Crystal  Symmetry  Functional  Remark  V/N [A^3/atom]  expt.
W₂Mo₂Ru₁₀AgIr  Imm2, no. 44  HISS  -  14  -
BaIn₃Bi₂  C2/m, no. 12  PBEsol  -  31  -
Sc₂Pd₁₂BiSb  I4/mmm, no. 139  r2SCAN  -  16  -
L12 Pt₃Sn  Pm3̄m, no. 221  PET-OMAD-S (machine-learned potential)  -  16  volume = 16.00 Å³/atom (diffraction)
Y₂O₃  C2/m, no. 12  PBEsol  -  13  Y2O3 (Ia-3): volume = 14.90 Å³/atom (295 K, diffraction)
Au₄Li₂Pd  Immm, no. 71  PET-MAD-S 1.6 (machine-learned potential)  -  16  -
Ca₂Y₄AlGaO₂  I4/mmm, no. 139  SevenNet-0 (machine-learned potential)  -  21  -
fergusonite LuNbO4  C2/c  CHGNet 0.3.0+D3(BJ) (machine-learned potential)  -  12  -
VCr₂Rh₅  I4/mmm, no. 139  SevenNet-0 (machine-learned potential)  -  14  -
MoMn₂Si  C2/m, no. 12  PBEsol  -  12  -
RbLaSe2  R-3m  r2SCAN+D3(BJ)  -  34  volume = 33.60 Å³/atom (153 K, diffraction)
Zr₂Rh₂SbAs  P4̄m2, no. 115  PET-MAD-S 1.6 (machine-learned potential)  -  20  -
Bi₄Te₄SO  P2/m, no. 10  rev-vdW-DF2  -  30  -
Sr₆N₂OF₃  C2/m, no. 12  PBEsol  -  18  -
YCuP  I4₁md, no. 109  MACE-MPA-0 (machine-learned potential)  -  18  -
In₂Sb₂SeS  Pm, no. 6  r2SCAN+D3(BJ)  -  32  -
CoPd₂GeSb₇  P1, no. 1  PET-OMat-S (machine-learned potential)  -  23  -
Hf₃ZrNi₄Ga₂Bi₂  C2, no. 5  PET-OMat-S (machine-learned potential)  -  19  -
ZrTiCoPd  P4mm, no. 99  EAM (force field)  doubtful: it relaxed to a cell whose proportions differ from the given one's by over 8%  17  -
CuAg₃Bi₂O₆  Pc, no. 7  PBEsol  -  15  -
SrCuFeCoF₈  Cmm2, no. 35  PBEsol  -  13  -
Sc₄Ir₂Pt  R3̄m, no. 166  r2SCAN  -  19  -
InSeS  Cm  rVV10  -  25  -
SrLiTeF  P4/nmm, no. 129  HSE06  -  22  -